Calculated properties

DFT-r2SCAN gives Rh2P (Fm-3m) a volume of 13.9 Å³ per atom. Experimentally, it has a volume of 13.90 Å³/atom (diffraction).

DFT-HSE06 predicts that gallium orthoarsenate (P-43n) has a volume of 20.8 Å³ per atom. In experiments on GaAsO4 (P3121), the volume is 13.61 Å³/atom (173 K, diffraction).

r2SCAN+rVV10 gives lithium magnesium phosphate (Pna2_1) a volume of 11.9 Å³ per atom. Measurements on LiMgPO4 (Pnma) find a volume of 10.05 Å³/atom (diffraction).

DFT-r2SCAN gives CaInAl (Pnma) a volume of 24.7 Å³ per atom.

DFT-r2SCAN predicts that Cs2LiAlCl6 (Fm-3m) has a volume of 25.8 Å³ per atom.

DFT-r2SCAN gives Nb2BeB2 (P4/mbm) a volume of 11.0 Å³ per atom.

DFT-r2SCAN predicts that Ag3Pt2(CN)7 (P1) (no spin) has a volume of 23.5 Å³ per atom.

HSE06+D3 gives boron thiophosphate (I222) a volume of 20.9 Å³ per atom. Experiment gives it a volume of 22.15 Å³/atom (diffraction).

r2SCAN+rVV10 gives Na2MgTiS4 (I-4) a volume of 24.6 Å³ per atom.

r2SCAN+rVV10 gives Ac3GeBr3 (Pm-3m) a volume of 36.2 Å³ per atom.

DFT-r2SCAN gives LaRu2P2 (I4/mmm) a volume of 17.9 Å³ per atom.

r2SCAN+rVV10 gives Mg3NCl3 (Pm-3m) a volume of 16.5 Å³ per atom.

r2SCAN+D4 gives niobium oxynitride (Pmmn) a volume of 12.0 Å³ per atom. When NbON (P21/c) is measured, the volume is 10.65 Å³/atom (diffraction).

DFT-r2SCAN gives Ni4BeB4 (C2/c) a volume of 7.8 Å³ per atom.

r2SCAN+rVV10 gives MgInCl3 (Pnma) a volume of 24.2 Å³ per atom.

DFT-r2SCAN predicts that HfTiIr6 (P4/mmm) has a volume of 14.8 Å³ per atom.

r2SCAN+rVV10 gives CdNiBr4 (R-3m) a volume of 25.9 Å³ per atom.

r2SCAN+rVV10 gives BaZnSbF (P4/nmm) a volume of 23.7 Å³ per atom. As measured, it has a volume of 24.08 Å³/atom (293 K, diffraction).

vdW-DF-cx predicts that rhombohedral BiAlO3 has a volume of 11.0 Å³ per atom.

DFT-r2SCAN gives Li2Mg2HgCd5 (P4mm) a volume of 19.7 Å³ per atom.

DFT-HSE06 gives delafossite silver indium oxide a volume of 14.8 Å³ per atom. Experiment gives AgInO2 (R-3m) a volume of 14.63 Å³/atom (diffraction).

DFT-r2SCAN predicts that SrGeS2 (P2_1/m) has a volume of 29.2 Å³ per atom.

r2SCAN+rVV10 gives zinc thioaluminate (R-3m) a volume of 20.0 Å³ per atom. Experimentally, ZnAl2S4 (Fd-3m) has a volume of 17.88 Å³/atom (diffraction).

DFT-HSE06 gives Ti2Te3Se3O16 (R-3) a volume of 14.9 Å³ per atom.

DFT-r2SCAN predicts that Pt2Sc2O7 (Fd-3m) has a volume of 10.9 Å³ per atom.

vdW-DF3-opt2 predicts that 1T-niobium ditelluride has a volume of 26.3 Å³ per atom. In experiments on NbTe2 (C2/m), the volume is 26.20 Å³/atom (diffraction).

r2SCAN+rVV10 predicts that BaPtH4 (Immm) has a volume of 13.9 Å³ per atom.

DFT-r2SCAN predicts that kesterite-type copper zinc tin sulfide has a volume of 19.8 Å³ per atom. In the lab, Cu2ZnSnS4 (I-4) shows a volume of 20.02 Å³/atom (293 K, diffraction).

DFT-r2SCAN gives TlCrGeS4 (P2/m) a volume of 23.1 Å³ per atom.

r2SCAN+rVV10 gives KAg2PS4 (I-42m) a volume of 22.1 Å³ per atom. Measurements on KAg2PS4 (I-42m) find a volume of 22.56 Å³/atom (diffraction).

DFT-r2SCAN gives Ru3Al2Si2 (I4/mmm) a volume of 12.9 Å³ per atom.

DFT-HSE06 gives La3ScO6 (P2_1/c) a volume of 15.2 Å³ per atom.